DFT results

Ga2Sn2Bi [I4/mmm] by PET-OMat-S (machine-learned potential) → average volume per atom 25.9 Å³ per atom
Ir21Al2Cd [Immm] by r²SCAN → average volume per atom 14.3 Å³ per atom
monoclinic zirconium triselenide [P2_1/m, No. 11] by HSE06+D3 → average volume per atom 24.2 Å³ per atom [experiment: volume 23.89 Å³/atom (diffraction)]
orthorhombic KCO2H [Cmcm, No. 63] by LDA → average volume per atom 12.2 Å³ per atom
orthorhombic GeO4Pt [Cmmm, No. 65] by HISS → average volume per atom 9.8 Å³ per atom
tetragonal CeIn2LaPt8 [P-4m2, No. 115] by r²SCAN → average volume per atom 18.7 Å³ per atom
tetragonal Al4CoFe3Mn4 [I4mm, No. 107] by N12 → average volume per atom 11.3 Å³ per atom
monoclinic Ag5La4Pd2 [P2/m, No. 10] by MACE-MPA-0 (machine-learned potential) → average volume per atom 25.4 Å³ per atom